Simulation summary

DFT-LDA run on TiV5Cr2 in I4/mmm finished: E_f = 0.0 eV per atom
HSE06 hybrid DFT run on beta-quartz silicon dioxide finished: V/N = 14 A^3/atom; vs experiment: volume 13.23 Å³/atom (diffraction)
r2SCAN meta-GGA run on tetragonal ZrTaFe₂Ir₂Ga₂ in P-4m2, No. 115 finished: magnetic moment = 0.1 μB/atom
r2SCAN meta-GGA run on CaEuMg4Cu4 in P-1 finished: magnetic moment = 0.7 μB/atom
SCAN0 run on orthorhombic silicon monotelluride in Cmc2₁, No. 36, +1.5% uniaxial strain along [001] finished: computed smallest direct gap = 1.928 eV
HSE06 hybrid DFT run on D0a NbNi₃, +2.25% shear strain between [010] and [100] finished: computed E_gap = 0.0 eV
OFR2 run on monoclinic calcium mercury arsenide (CaHgAs) in C2/m, No. 12 finished: V/N = 25 A^3/atom
mBEEF run on tetragonal intermetallic Mn₂FePtPd₂ in P4mm, No. 99, on the lattice of Mn2FePtNi2 finished: DOS within ~0.2 eV of EF = 0.425 states/eV per atom, spin polarization ratio near the Fermi energy = -39.05 %, max. atomic spin moment ms = 3.951 μ_B
DFT (PBEsol) run on triclinic gallium aluminum arsenide (Ga₄Al₃As₇) in P1, No. 1 finished: density ρ = 4.559 g/cc, mean nearest-neighbour distance = 2.461 angstrom, lattice parameter along the a axis = 5.688 angstrom, b lattice parameter = 6.967 angstrom, c = 8.993 angstrom
DFT-LDA run on rock-salt scandium mononitride in Fm-3m, No. 225, +0.75% biaxial strain in the (110) plane finished: DOS within ~0.2 eV of EF = 0.033 states/eV per atom, E_strain = 1.913 meV/atom, average in-plane stress (tensile positive) = 3.823 GPa
rVV10 run on As2TeSeBr2 in Pm (remark: without LO-TO splitting) finished: highest optical phonon frequency at Γ = 221 cm-1
MS-B86bl run on orthorhombic ErSeI in Pmmn, No. 59 (remark: not the ground state; doubtful: it includes the strain energy of another functional's geometry) finished: E_f = -1.7 eV per atom
rev-vdW-DF2 run on PtSn4S10 in P-3m1 finished: harmonic mean of the directional hole effective masses = 2.069 mₑ
BLYP run on 9R-barium germanate in R-3m, No. 166 finished: elastic stiffness constant C13 = 27.30 GPa, elastic stiffness constant C33 = 240.2 GPa, elastic stiffness constant C44 = 35.11 GPa, Poisson's ratio νH in the Hill approximation = 0.253, longitudinal sound speed in the polycrystalline material = 5.299 km/s, isotropic aggregate VS = 3.046 km/s
TPSS run on trigonal NbAl₃CN₃ in P3m1, No. 156 finished: DOS within ~0.2 eV of EF = 0.251 states/eV per atom
DFT (PBEsol) run on SrGeS2O8 in R-3m finished: average electron effective mass = 1.09 mₑ
PBE0 run on rhombohedral lead cadmium telluride (Pb₃CdTe₄) in R-3m, No. 166 finished: computed E_gap = 1.3 eV
DFT (PBEsol) run on RbBrI6 in R-3m, on the lattice of KBrI6 finished: mean nearest-neighbour distance = 2.912 angstrom, average nearest-neighbor distance at the 6-coordinate Rb site = 3.549 angstrom
r2SCAN meta-GGA run on BAl4As4Sb in I-4m2 finished: density ρ = 4.043 g/cc, mean nearest-neighbour distance = 2.404 angstrom, lattice parameter along the a axis = 3.942 angstrom, c = 28.55 angstrom, average nearest-neighbor distance at the 4-coordinate B site = 2.267 angstrom
HSE06 hybrid DFT run on orthorhombic scandium(III) selenide in Fddd, No. 70, +1.5% uniaxial strain along [001] finished: computed smallest direct gap = 1.474 eV; vs experiment: unstrained Sc2Se3 (Fddd): band gap 2.13 eV
SevenNet-0 (machine-learned potential) run on tetragonal intermetallic Hf₄NiGa in P4/mcc, No. 124 finished: bulk modulus = 119 GPa
PET-OMAD-S (machine-learned potential) run on monoclinic Sr₂Mg₂ZnHg₃Si₄ in Pm, No. 6 finished: energy per atom referenced to the Cm-ordered phase with 39% unlike pairs = -0.531 meV/atom
r2SCAN meta-GGA run on triclinic RbAuS₂O₈ in P-1, No. 2 finished: computed smallest direct gap = 2.273 eV
TASK run on tetragonal plutonium rhodium silicide (PuRh₂Si₂) in I4/mmm, No. 139 (remark: not the ground state) finished: magnetic moment = 1.2 μB/atom